formula; symmetry; system; method; remark; result; measured
MgZn₄O₈; F4̄3m, cubic; -; MACE-MPA-0 (machine-learned potential); -; "shear modulus (Hill average) 8.93 GPa; Young's modulus (Hill average) 25.66 GPa; elastic constant C11 71.99 GPa; elastic constant C12 64.46 GPa; elastic constant C44 15.73 GPa"; -
TiOsP; P6̄2m, hexagonal; (101̄0)-plane biaxial strain: -1%; DFT-r2SCAN; -; "lattice constant c 3.671 Å; density 10.87 g/cm³; mean distance to the nearest neighbour 2.443 Å; shortest distance from Os to its first shell of neighbours 2.357 Å; longest distance from Os to its first shell of neighbours 2.931 Å; strain normal to the (10-10) plane 0.798 %"; unstrained TiOsP (P-62m): a = 6.285, c = 3.625 Å (powder X-ray diffraction)
Hf2PtNiSn2; R3m; +1.5% biaxial strain in the (0001) plane; MACE-MPA-0 (machine-learned potential); -; "energy relative to the unstrained cell 6.714 meV/atom; mean in-plane stress, positive in tension 3.479 GPa"; -
wurtzite AlN; P63mc; -; r2SCAN+D3(BJ); -; "shear modulus (Hill average) 132.7 GPa; Young's modulus (Hill average) 330.4 GPa; elastic constant C11 414.5 GPa; elastic constant C12 145.2 GPa; elastic constant C13 109.8 GPa"; shear modulus = 130 GPa (polycrystal, ultrasonic), Young's modulus = 330 GPa (hexagonal), C11 = 410 GPa, C12 = 149 GPa (wurtzite, 298 K), C13 = 100 GPa
rutile SnO₂; -; -; DFT-r2SCAN; without LO-TO splitting; top optical phonon 764 cm-1; highest zone-centre phonon = 779.2 cm⁻¹ (rutile, powder, Raman)
LaO; Fm3̄m, cubic; -; DFT-r2SCAN; -; bulk modulus 135 GPa; -
CdZnO2; R3m; -; AM05; -; volume 14.0 Å³/atom; -
Au2Bi; Fd-3m; -; DFT-PBE; -; volume 22.0 Å³/atom; volume = 20.87 Å³/atom (diffraction)
ordered Mg₀.₂₅Zn₀.₇₅O; Pmm2, orthorhombic; (001)-plane biaxial strain: -1.5%; DFT-PBE; -; lowest optical phonon at the zone centre (negative if imaginary) 87.08 cm⁻¹; -
NaAgCl₂; P3m1, trigonal; -; MACE-MPA-0 (machine-learned potential); -; "shear modulus (Hill average) 3.46 GPa; Young's modulus (Hill average) 9.83 GPa; elastic constant C11 32.82 GPa; elastic constant C12 25.12 GPa; elastic constant C13 18.38 GPa; elastic constant C33 17.35 GPa"; -
CsPbBrI₂ perovskite; P4/mmm, tetragonal; -; PET-MAD-S 1.6 (machine-learned potential); -; energy of formation -1.41 eV/atom; -
ordered ZnGe₀.₅Si₀.₅N₂; Pc, monoclinic; -1.5% [001] uniaxial strain; DFT (LDA); -; hole mass (harmonic mean over directions) 1.083 m_e; -
Pb₂Si; Imm2, orthorhombic; -1.5% [100] uniaxial strain; MACE-MPA-0 (machine-learned potential); -; "energy relative to the unstrained cell 0.562 meV/atom; uniaxial stress, positive in tension -0.348 GPa"; -
Na2MgGeO4; C2/m; +3% biaxial strain in the (001) plane; PET-OMAD-S (machine-learned potential); -; volume 10.8 Å³/atom; -
ordered In₀.₇₅Al₀.₂₅P₀.₇₅As₀.₂₅; Pm, monoclinic; -; PET-OMat-S (machine-learned potential); -; energy of formation -0.31 eV/atom; -
WMo3Se2Te6; P3m1; -; rev-vdW-DF2; -; theoretical band gap 0.58 eV; -
hexagonal close-packed Re; -; -; PW91; -; theoretical band gap 0.00 eV; band gap = 0 eV (a metal, no gap)
ordered Si₀.₅Ge₀.₅; R3̄m, rhombohedral; (0001)-plane biaxial strain: +1.5%; PW91; -; theoretical band gap 0.19 eV; Si0.5Ge0.5 (alloy, amorphous): optical gap = 1.43 eV (film, hydrogenated a-Si,Ge:H, about 50 at.% Ge, magnetron sputtered, Tauc plot)
HfTaC2; P4/mmm; -; r2SCAN+rVV10; -; theoretical band gap 0.00 eV; -
beta-Si3N4; P63/m; -1.6% biaxial strain in the (10-10) plane; HSE06@PBE; -; theoretical smallest direct gap 6.258 eV; unstrained Si3N4 (Fd-3m): band gap = 4.85 eV (powder, soft X-ray emission and absorption)
ZrSi7C8; Pm; -; DFT-PBEsol; -; volume 11.0 Å³/atom; -
Pd₃Rh₃SbBi₅; Cm, monoclinic; +2.4% [010] uniaxial strain; MACE-MPA-0 (machine-learned potential); -; "energy relative to the unstrained cell 2.685 meV/atom; uniaxial stress, positive in tension 1.691 GPa"; -
PdCuSn₈; C222, orthorhombic; with the lattice vectors of PdAuSn₈; DFT-PBE; -; "mean distance to the nearest neighbour 2.834 Å; mean distance from the Cu site to its 8 nearest neighbours 2.832 Å"; -
cubic perovskite BaTiO₃; -; (001)-plane biaxial strain: +2.4%; DFT-PBE; -; mean electron mass 0.64 m_e; unstrained BaTiO3 (P4mm): electron mass = 6.5 m_e